formula & symmetry & functional & volume [Å³/atom] & observed \\
\hline
K$_2$TlBrF$_4$ & #123 & r²SCAN & 18.5 & - \\
NaCuMg3Se4 & Pmm2 & r²SCAN & 25.6 & - \\
uranium silver germanide (UAg$_2$Ge$_2$) & #139 & GGA-PBE & 20.0 & - \\
gadolinium palladium telluride (Gd$_4$PdTe$_4$) & #160 & r²SCAN & 28.6 & - \\
NaIn5Se4S4 & F-43m & r²SCAN+rVV10 & 25.2 & - \\
tetragonal PbTeO$_3$ & - & GGA-PBE & 18.4 & PbTeO3 (C2/c): volume 17.46 Å³/atom (295 K, diffraction) \\
CaY3H4 & R-3m & GGA-PBE & 18.3 & - \\
cubic perovskite CsCaF$_3$ & - & r²SCAN0 & 18.3 & - \\